Calculated properties

KAg₂SbSe₄ (space group I-42m), (100)-oriented surface, film 7.0 angstroms in thickness; r2SCAN+D4 (remark: doubtful: the cells may differ in a second way, such as a distortion that only some of them made, so their differences needn't come from the stated change); calculated minimum vertical band gap 1.330 eV
NaBC (space group P6₃/mmc), (11-20)-oriented surface, film 7.0 angstroms in thickness; HLE17; calculated minimum vertical band gap 1.590 eV
Ba3NF3 (space group P21/m), (010) surface, 10.0 Å film; PBEsol; calculated minimum vertical band gap 1.124 eV
Sr₂AlGeP (space group P2₁/m), (010)-oriented surface, film 4.2 angstroms in thickness; HISS; calculated minimum vertical band gap 0.850 eV
α-CuAlBr₄ (space group P-42c), (101)-oriented surface, film 15.0 angstroms in thickness; PBEsol; calculated minimum vertical band gap 2.410 eV [observed: bulk CuAlBr4 (P-42c): optical gap 4.39 eV (powder, diffuse reflectance onset)]
SrMg₂H₆ (space group P-31m); PBEsol; calculated minimum vertical band gap 2.714 eV
Na₃Sr₃Sb₂Bi (space group P-62m), (10-10)-oriented surface, film 14.2 angstroms in thickness; HSE06; calculated minimum vertical band gap 0.832 eV
Li₂PbF₆ (space group P-31m), (11-20)-oriented surface, film 10.1 angstroms in thickness; HSE06; calculated minimum vertical band gap 2.201 eV
FrPbBi (space group Imm2), (010)-oriented surface, film 7.2 angstroms in thickness; HSE06; calculated minimum vertical band gap 1.335 eV
Hf₂S₃Se (space group P2₁/m), free-standing 2D crystal, thickness of 3 layers; HISS; calculated minimum vertical band gap 2.039 eV
Cs₂ScAgF₆ (space group Fm-3m); r2SCAN+rVV10; calculated minimum vertical band gap 4.442 eV
LiScPdSn (space group F-43m); WC; calculated minimum vertical band gap 0.966 eV
NaGaAs (space group C2/m), (001)-oriented surface, film 14.2 angstroms in thickness; HISS; calculated minimum vertical band gap 1.439 eV
NaIBr₃ (space group P-1), (100)-oriented surface, film 11.1 angstroms in thickness; GW (G0W0 from r2SCAN); calculated minimum vertical band gap 4.212 eV
CdCN₂ (space group R-3m); LDA; calculated minimum vertical band gap 2.420 eV
SnGeBi₂Se₅ (space group Cm), (010)-oriented surface, film 5.8 angstroms in thickness; HISS+SOC; calculated minimum vertical band gap 1.554 eV
Hf₂ZrTiS₈ (space group Pm), free-standing 2D crystal, thickness 1 layer; TASK; calculated minimum vertical band gap 1.295 eV
GaAl₃N₂P₂ (space group P3m1), (11-20)-oriented surface, film 8.7 angstroms in thickness; PBEsol+D3(BJ); calculated minimum vertical band gap 1.000 eV
GaMoO₄F (space group P4/nmm); HSE06; calculated minimum vertical band gap 4.583 eV
K2NiF4-type Ca2SiO4 (space group I4/mmm), (100) surface, 5.3 Å film; HSEsol; calculated minimum vertical band gap 3.958 eV
Cd₄HgSe₂Te₃ (space group R3m), (010)-oriented surface, film 4.5 angstroms in thickness; HSEsol; calculated minimum vertical band gap 2.522 eV
Sr₂SbSnP (space group P2₁/m), (010)-oriented surface, film 17.6 angstroms in thickness; HSE06; calculated minimum vertical band gap 0.772 eV
double perovskite Ca₂ScSbO₆; HSE06; calculated minimum vertical band gap 6.066 eV
HgZnS2 (space group Pna21), (010) surface, 11.9 Å film; HISS; calculated minimum vertical band gap 2.751 eV